Simulation summary

When Li4Y2GaSi (Pmma, orthorhombic) is calculated with PBE, the cell volume per atom is 21.0 Å³/atom. When LiSc2Al3 (R-3m, rhombohedral) is calculated with r2SCAN, the bulk modulus is 77 GPa. When Bi2CoTcO6 (R3, rhombohedral) is calculated with r2SCAN, the total magnetic moment per atom is 0.00 μB per atom. When Ag5Fe3In2S10 (Pmm2, orthorhombic) is calculated with r2SCAN, the cell volume per atom is 22.2 Å³/atom. When NbMo2Te5I (R3m, rhombohedral) is calculated with r²SCAN+rVV10, the mass density is 7.34 g/cm3, the formation energy ΔE_cp relative to the most competing phases is 31 meV/atom and the crystal binding energy relative to isolated atoms is 4.02 eV/atom. We ran the Hubbard-I limit (on PBEsol, with multiplets scaled as the lanthanides' are) on U2CN (R-3m) and found that its f-ion oxidation state (Hubbard-I) is 4 and its energy to transfer an electron from the valence band to the f shell (Hubbard-I) is 1.3 eV. When lanthanum hafnium oxynitride (P2_12_12_1, orthorhombic) is calculated with HSE06+D3, the computed E_g^dir is 3.82 eV and the mass density is 8.93 g/cm3. Measurements on LaHfO2N (Pnma) find a band gap of 3.35 eV. We ran r2SCAN on TlYI4 (P-62m) and found that its mass density is 5.11 g/cm3, its formation energy ΔE_cp relative to the most competing phases is 4 meV/atom and its crystal binding energy relative to isolated atoms is 3.22 eV/atom.